Calculated properties

DFT (r2SCAN) predicts that tetragonal lanthanum iridium germanide (LaIrGe3) (I4mm, No. 107) has a r2SCAN resistivity of a square wire of width 8 nm at 300 K of 37.2 μΩ-cm. hybrid DFT (HSE06) gives stannite-type Cu2SiTe4Zn a theoretical energy gap of 1.02 eV. Experimentally, it has a band gap of 1.47 eV (stannite, 300 K, direct). hybrid DFT (HSE06) predicts that monoclinic Ca2O7P2 (C2/m, No. 12) has a theoretical energy gap of 7.16 eV. Experiment gives Ca2O7P2 (phase not stated) an optical gap of 8.3 eV. DFT (r2SCAN) predicts that trigonal scandium niobium tin boride (ScNbSnB2) (P3m1, No. 156) has a total magnetic moment per atom of 0.00 μB per atom. DFT (r2SCAN) predicts that RbTl2F3 (P4/mmm) has a cell volume per atom of 19.1 Å³ per atom. DD-RSH-CAM with spin-orbit coupling predicts that trigonal calcium magnesium cadmium nitride (CaMgCdN2) (P3m1, No. 156) has a theoretical energy gap of 1.43 eV. DFT (r2SCAN) gives orthorhombic cesium bismuth hydride (Cs2BiH) (Pnma, No. 62) a crystallographic density D_x of 4.48 g cm⁻³ and a formation energy ΔE_cp relative to the most competing phases of -16 meV/atom. r2SCAN+D4 gives AgICl2 (Ibam) a theoretical energy gap of 1.63 eV. hybrid DFT (HSE06) gives orthorhombic rubidium mercury gold selenide (RbHgAuSe2) (Pccm, No. 49) a theoretical energy gap of 2.24 eV. PET-OMAD, anharmonic (SCPH), on a structure that the potential relaxed and DFT didn't gives rhombohedral AgSb2Te4Tl (R-3m, No. 166) (temperature: 600) a static ω_min in the supercell (SCPH, ML potential, T = 600 K) of 16 1/cm, a static frequency of the softest cell-doubling mode at 600 K (SCPH, machine-learned potential) of 16 1/cm, a static ω(Γ) of the lowest optical branch at T = 600 K (SCPH, MLIP) of 31 1/cm, an anharmonicity measure σ including zero-point motion at 600 K from SCPH with a machine-learned potential of 0.49, a MLIP-based SCPH volume V at T = 600 K of 30.73 Å³ per atom and a SCPH phonon free energy at 600 K using a machine learning interatomic potential of -270.3 meV/atom. DFT (r2SCAN) gives scheelite O4SmV an ε_∞ of 4.56, a frequency of the lowest-lying optical mode of 116 1/cm, a frequency of the highest optical mode at the Γ point (LO–TO splitting included) of 920 1/cm and a width of the negative-permittivity region between 770 and 1250 cm⁻¹ of 113 1/cm. DFT (r2SCAN) gives monoclinic rubidium lanthanum palladium oxide (RbLaPdO3) (C2/m, No. 12) a theoretical energy gap of 0.66 eV. DFT (r2SCAN) predicts that rhombohedral CSY2 (R-3m, No. 166) has a theoretical energy gap of 0.12 eV. DFT (r2SCAN) predicts that tetragonal lithium aluminum hydride (LiAl2H) (P4/nmm, No. 129) has a crystallographic density D_x of 2.00 g cm⁻³, a crystal binding energy relative to isolated atoms of 2.87 eV per atom and an electronic DOS g(E_F) of 0.223 per eV per atom. hybrid DFT (HSE06) predicts that rhombohedral sodium lutetium oxide (NaLuO2) (R-3m, No. 166) has a cell volume per atom of 13.2 Å³ per atom. r2SCAN+rVV10 gives tetragonal I4SW (I4, No. 79) a total magnetic moment per atom of 0.00 μB per atom. DFT (PBEsol) predicts that tetragonal cesium cobalt phosphide (CsCo4P3) (P4/mmm, No. 123) has a ΔH_f of -0.64 eV per atom. DFT (r2SCAN) gives Ho(NO3)3 (P21/c) an ε_∞ of 2.59. DFT (r2SCAN) predicts that orthorhombic GeMg2O4 (Imma, No. 74) has a ΔH_f of -2.52 eV per atom. r2SCAN+D4 gives tetragonal AlO4Sb (P-42_1m, No. 113) a ΔH_f of -2.37 eV per atom. r2SCAN+rVV10 predicts that HgCdS2 (R-3m) has a ΔH_f of -0.41 eV per atom. DFT (r2SCAN) predicts that the (0001) face of trigonal strontium lanthanum titanium oxide (SrLa4Ti4O15) (P-3c1, No. 165) has an ionization potential (IP) of 5.48 eV. DFT (r2SCAN) predicts that tetragonal ZrNb5Ga2 intermetallic (P-4m2, No. 115) has a ΔH_f of -0.22 eV per atom. DFT (r2SCAN) gives Bi4MgNb2O12 (I4/mmm) a total magnetic moment per atom of 0.00 μB per atom. DFT (r2SCAN) predicts that tetragonal strontium aluminum sulfide (SrAl2S4) (I422, No. 97) has a total magnetic moment per atom of 0.00 μB per atom. DFT (r2SCAN) predicts that trigonal AlNaO8S2 (P-3, No. 147) has a ΔH_f of -2.00 eV per atom. DFT (r2SCAN) predicts that tetragonal Pt2Zn intermetallic (I4/mmm, No. 139) has a crystallographic density D_x of 17.37 g cm⁻³, a formation energy ΔE_cp relative to the most competing phases of 17 meV/atom, a crystal binding energy relative to isolated atoms of 4.71 eV per atom and an electronic DOS g(E_F) of 0.37 per eV per atom. r2SCAN+rVV10 gives rhombohedral Cd2P2Se6 (R-3, No. 148) (remark: or more) a m_h* along the heaviest direction of 50 m₀. Boltzmann equation in PET-MAD, on a structure that the potential relaxed and DFT didn't predicts that rhombohedral BO3Rh (R-3c, No. 167) (temperature: 300, grain: 20) has a mean lattice thermal conductivity κ_L at 300 K (BTE, machine learning potential) of 53.62 W m⁻¹ K⁻¹, a lattice contribution to the thermal conductivity at 300 K, maximum over all directions (Boltzmann transport, machine-learnt potential) of 55.76 W m⁻¹ K⁻¹, a smallest principal value of the MLIP-based BTE lattice thermal conductivity tensor at 300 K of 49.34 W m⁻¹ K⁻¹, an anisotropy factor κ_lat(max)/κ_lat(min) at T = 300 K from the BTE with MLIP force constants of 1.13, an isotropic average of κ_l at 300 K in the absence of isotopic disorder (MLFF-based Boltzmann transport calculation) of 53.82 W m⁻¹ K⁻¹ and an average fractional linewidth Γ/ω at T = 300 K from the phonon BTE with an ML potential of 0.6 %. DFT (r2SCAN) gives β-Si2Sr (I4_1/amd, No. 141) a cell volume per atom of 22.8 Å³ per atom. As measured, it has a volume of 22.63 Å³/atom (diffraction). DFT (r2SCAN) gives NaLi2Bi (Fm-3m) an ε_∞ of 9.69, a wavenumber of the lowest optical phonon at the Γ point of 125 1/cm, a frequency of the highest optical mode at the Γ point (LO–TO splitting included) of 288 1/cm and an average frequency of the IR-active modes of 132 1/cm. r2SCAN+rVV10 gives orthorhombic MgRb2Se4Si (Fddd, No. 70) a crystallographic density D_x of 3.52 g cm⁻³, a formation energy ΔE_cp relative to the most competing phases of 39 meV/atom and a crystal binding energy relative to isolated atoms of 3.58 eV per atom.